formula	symmetry	case	theory	remark	ω_max(Γ) [1/cm]	lab value
ZnNa2Br4	Cmmm	-	DFT (PBEsol)	without LO-TO splitting	215	-
PuSi3	Pm-3m	-	MACE-MPA-0 (machine-learned potential)	not the ground state; without LO-TO splitting	262	-
InKPo	P21/m	-	PET-MAD-S 1.6 (machine-learned potential)	without LO-TO splitting	170	-
Ni3Pd3Ge2Si2	Cm	-	PET-OMat-S (machine-learned potential)	without LO-TO splitting	401	-
Nb4AlGeC2	P-6m2	-	HSEsol	without LO-TO splitting	657	-
Pb3Zn4Se3Te4	R3m	-	PET-MAD-S 1.6 (machine-learned potential)	without LO-TO splitting	204	-
Mg2TiO4	P-3m1	on the lattice of Mg2SiO4	DFT (PBEsol)	without LO-TO splitting	827	unstrained Mg2TiO4 (alloy, Fd-3m): highest zone-centre phonon 728 cm⁻¹ (Raman spectroscopy)
ZnIn2Se4	P-42m	-	DFT (PBEsol)	without LO-TO splitting	212	-
U3Si2B2	I4/mmm	-	MACE-MPA-0 (machine-learned potential)	without LO-TO splitting	670	-
InSn2TaO6	Fm-3m	-	DFT (PBEsol)	without LO-TO splitting	864	-
Rh3Pu	Pm-3m	-	DFT-LDA	without LO-TO splitting	183	-
wurtzite InSb	P63mc	-	DFT-LDA	without LO-TO splitting	185	InSb (zinc blende, F-43m): highest zone-centre phonon 180 cm⁻¹ (Raman spectroscopy)
CuNi2Se6	C2/m	-	r2SCAN meta-GGA	doubtful: it relaxed to a cell whose proportions differ from the given one's by over 8%; without LO-TO splitting	273	-
cubic ZrBaO3	Pm-3m	ε_biax = -3% in the (110) plane, all other strains zero	r2SCAN meta-GGA	without LO-TO splitting	604	unstrained ZrBaO3 (cubic perovskite, Pm-3m): highest zone-centre phonon 516 cm⁻¹ (single crystal, infrared reflectivity with Kramers-Kronig analysis)
C10H8Br2I2N2Pd	P-1	-	rVV10	without LO-TO splitting	3119	-
Co2YP2	I4/mmm	-	PET-OMat-S (machine-learned potential)	without LO-TO splitting	372	-